Simulation summary

r2SCAN+rVV10 predicts that La3AgSnS7 in P63 has a mass per unit volume of 5.09 g/cm3, an E<sub>hull</sub> (compound itself excluded from the hull) of -8 meV per atom and an E<sub>coh</sub> of 5.18 eV per atom. In the lab, it shows a density of 5.158 g/cm³ (hexagonal, X-ray density). r2SCAN, against HSE06's band edges predicts that H<sub>i</sub> in CuPt-ordered In<sub>0.5</sub>Ga<sub>0.5</sub>P in R3m, No. 160 has a donor depth below E<sub>c</sub> of 0.40 eV, an acceptor ionization energy of 1.09 eV, an ionisation energy of the defect's deepest level with respect to the closer band edge of 0.40 eV and a H⁺ interstitial formation energy at the top of the valence band (chemical potential from H<sub>2</sub> gas) of 0.91 eV. r2SCAN+rVV10 predicts that the (120) surface of AgHg2BS4 in Pmn21 has a surface energy per unit area of 0.37 J/m^2. r²SCAN gives Na2TiTeO6 in R3 an electron polaron level depth (E<sub>CBM</sub> − ε<sub>pol</sub>) of 1.25 eV, an electron self-trapping energy of 0.39 eV and an E<sub>ST</sub> (electron localised on a metal or metalloid) of 0.39 eV. HSE gives LiGeTe<sub>2</sub> in P-1, No. 2 a calculated E<sub>g</sub> (direct) of 1.22 eV and a calculated E<sub>gap</sub> with SO coupling of 0.93 eV. r²SCAN predicts that Hg<sub>2</sub>CuBSe<sub>4</sub> in I-4, No. 82 has a mass per unit volume of 7.32 g/cm3, an E<sub>hull</sub> (compound itself excluded from the hull) of 38 meV per atom and an E<sub>coh</sub> of 2.85 eV per atom. r²SCAN gives neutral V<sub>La</sub> in PtLaCa in Pnma, No. 62 (La-rich growth conditions) a formation energy of 1.08 eV. r²SCAN gives NiYLa<sub>2</sub> in Pnma, No. 62 a bulk elastic modulus of 31 GPa. r²SCAN gives the (111) surface of Ta8B11 in Cmcm a workfunction of 4.33 eV. r²SCAN gives the Ag<sub>24</sub>Sb<sub>7</sub>CS<sub>32</sub> (11-1) surface in Cm, No. 8 a surface energy per unit area of 0.28 J/m^2. r2SCAN+rVV10 gives the Cu<sub>3</sub>Pt<sub>2</sub>Lu (21-31) surface in P6/mmm, No. 191 a workfunction of 4.46 eV. r²SCAN gives the Ti<sub>8</sub>Si (301) surface in I4/mmm, No. 139 a workfunction of 4.45 eV. r²SCAN gives 211 MAX phase AlTa<sub>2</sub>C a total magnetic moment per atom of 0.00 μ_B/atom. r2SCAN+rVV10, against HSE06's band edges gives Cu<sub>Zn</sub> in ordered Mg<sub>0.5</sub>Zn<sub>0.5</sub>Se in P-4m2, No. 115 a donor depth below E<sub>c</sub> of 2.69 eV, an acceptor ionization energy of 1.17 eV and an ionisation energy of the defect's deepest level with respect to the closer band edge of 1.17 eV. r²SCAN predicts that AgSc<sub>2</sub>Se in P6<sub>3</sub>/mmc, No. 194 has a bulk elastic modulus of 79 GPa. the study of doping limits (r2SCAN, against HSE06's band edges) predicts that ordered Mg<sub>0.5</sub>Cd<sub>0.5</sub>O in R-3m, No. 166 has a CBM energy minus n-type Fermi-level pinning energy of -0.32 eV and a p-type Fermi-level pinning energy above the valence-band maximum of 0.62 eV. r²SCAN gives the Zn<sub>2</sub>V (103) surface in I4/mmm, No. 139 a workfunction of 4.59 eV. r²SCAN predicts that the V<sub>4</sub>Ra<sub>3</sub>O<sub>13</sub> (100) surface in C2/c, No. 15 (remark: about 2.1 eV more on a face of like energy) has an electron affinity (semilocal DFT) of 2.33 eV and a depth of the valence band maximum below the vacuum level in semilocal DFT of 5.69 eV. r2SCAN+rVV10 gives F<sub>i</sub> in Cd<sub>2</sub>MgSe<sub>2</sub>S in Cmc2<sub>1</sub>, No. 36 (remark: may include the filling of a band) a binding energy of a single interstitial F atom of 1.94 eV. r2SCAN+rVV10 predicts that Sr2Zn3Ge in Fmmm has a mass per unit volume of 5.07 g/cm3, an E<sub>hull</sub> (compound itself excluded from the hull) of 49 meV per atom, an E<sub>coh</sub> of 2.57 eV per atom and a DOS at the Fermi level of 0.46 per eV per atom. HSE gives Zr<sub>15</sub>Y<sub>16</sub>SiO<sub>56</sub> in R-3m, No. 166 a calculated band gap of 4.24 eV. r²SCAN predicts that Ni<sub>7</sub>Mn<sub>3</sub>Ge<sub>2</sub> in I4/mmm, No. 139 has a G of 75 GPa and an elastic modulus of 198 GPa. r2SCAN+U gives orthoferrite FeYO<sub>3</sub> an atomic volume of 11.3 Å^3/atom. Experimentally, it has a volume of 11.19 Å³/atom (diffraction). r²SCAN predicts that ordered Mg<sub>0.25</sub>Hg<sub>0.25</sub>Zn<sub>0.5</sub>Se in I-4, No. 82 has a heat of formation of -0.85 eV per atom.